crystal & space group & system & measured & method & remark & result \\
\hline
Bi₃SbS₆ & #11 & - & - & G0W0 with spin-orbit coupling & - & calculated energy gap 1.3 eV \\
Nb₄HSe₈ & #194 & - & - & r2SCAN+rVV10 & - & formation energy -1.0 eV/atom \\
TaCoAl & Imma & - & - & r2SCAN meta-GGA & - & signed spin polarisation of the current (majority +, minority −) 8 %; smallest principal plasma frequency 3.29 eV; largest principal plasma frequency 3.48 eV; ρλ product 15.2 10⁻¹⁶ Ω m²; ρ × λ (best axis) 14.2 10⁻¹⁶ Ω m²; highest ρλ among the transport axes 16.6 10⁻¹⁶ Ω m² \\
WSiO₅ & #15 & - & - & HSE06 with spin-orbit coupling where it matters, over all directions & - & me* 1.24 m_e \\
Ta₄Pt₅Ge₅ & #82 & - & - & HSE06 hybrid DFT & - & calculated energy gap 1.7 eV \\
LaRhPdP & #63 & - & - & DFT (PBEsol) & - & B0 137 GPa \\
Ca₁₂Si₃O₁₆(OH)₄ & #86 & - & - & DFT (PBEsol) & - & volume per atom 12 A^3/atom \\
NbSi & Cmcm & - & - & r2SCAN, harmonic & - & min. optical phonon freq. at Γ (DFT-r2SCAN, neg. if imag.) 189 cm^-1; highest Γ-point phonon frequency without LO-TO splitting (r2SCAN) 462 cm^-1; lowest cell-doubling phonon frequency (r2SCAN, negative if imaginary) 61 cm^-1; largest imaginary phonon frequency (r2SCAN, given as negative, 0 if none) 0 cm^-1; max. phonon freq. (r2SCAN) 480 cm^-1; r²SCAN mean phonon frequency 264 cm^-1 \\
GaTiF₆ & #2 & - & - & HSE06 hybrid DFT & - & formation energy -3.2 eV/atom \\
(211) vacancy-ordered double perovskite Cs₂SnI₆ surface & - & - & - & r2SCAN+rVV10 & - & surface formation energy 0.2 J/m² \\
WCoB & #62 & - & - & r2SCAN+rVV10 & - & magnetization M 0.0 Bohr magnetons per atom \\
Ni₄Al₄O₄(AsO₃)(AsO₄)₃ & #1 & - & - & r2SCAN+U & - & max. atomic moment 1.71 μ_B; μ0M 0.00 T; energy advantage of parallel spin alignment over the best alternative arrangement -3.9 meV per magnetic atom \\
AcGe₃ & #166 & - & - & r2SCAN meta-GGA & - & volume per atom 24 A^3/atom \\
Pb₆Y₂HfSn₂Te₁₃ & #2 & - & - & HSE06 hybrid DFT & - & calculated energy gap 1.3 eV \\
TiO(SeO₃) & #62 & - & - & r2SCAN+D4 & - & formation energy -2.1 eV/atom \\
(CH₄)₈(CS₂) & #5 & substitutional boron on the carbon site (B(C)) & - & the study of a defect (r2SCAN+rVV10, along one configuration coordinate) & - & HR factor of the defect 1.4; room-temperature spectral width of the acceptor emission 0.22 eV \\
CuCrO₄ & #2 & - & - & r2SCAN+U+rVV10 & - & calculated energy gap 1.7 eV \\
(110) Ta₂WAu surface & #129 & - & - & r2SCAN meta-GGA & on (110), with the saddle 0.55 eV below the gas & r2SCAN activation energy for H₂O dissociation from the gas phase 0.00 eV \\
AgTiRuO₆ & #65 & - & - & r2SCAN meta-GGA & - & formation energy -1.5 eV/atom \\
oP10-CrB₄ & - & - & CrB4 (Immm): volume 7.48 Å³/atom (293 K, diffraction) & r2SCAN meta-GGA & - & volume per atom 7 A^3/atom \\
SrTa4O11 & P6322 & (11-20) surface & - & r2SCAN meta-GGA & - & E_vac − E_VBM 7.1 eV \\
(201) epsilon-CoSi surface & - & spin-unpolarized & - & r2SCAN meta-GGA & - & surface formation energy 2.3 J/m² \\
InGaSb₂ & #33 & - & - & r2SCAN+rVV10 & - & ρ 5.67 g cm⁻³; energy above the convex hull of competing phases 15 meV/atom; atomization energy per atom 3.01 eV/atom \\
Li₄GaAl₃O₈ & #166 & - & - & r2SCAN meta-GGA & - & ρ 3.92 g cm⁻³; energy above the convex hull of competing phases 23 meV/atom; atomization energy per atom 5.42 eV/atom \\